First-principles data

With PBEsol, we obtain for InGa₃O₆ in Cm, No. 8 a volume of 11.7 Å³ per atom. Calculations on CsBaClI₂ in P4/mmm, No. 123 with PBE yield a volume of 56.0 Å³ per atom. Calculations on Cu2HgSnS4 in Pmn21 with SevenNet-0 (machine-learned potential) yield a volume of 21.9 Å³ per atom. Calculations on strontium orthoplumbate in Pbam, No. 55 with PBEsol yield a volume of 15.5 Å³ per atom. Measurements on it find a volume of 15.47 Å³/atom (diffraction).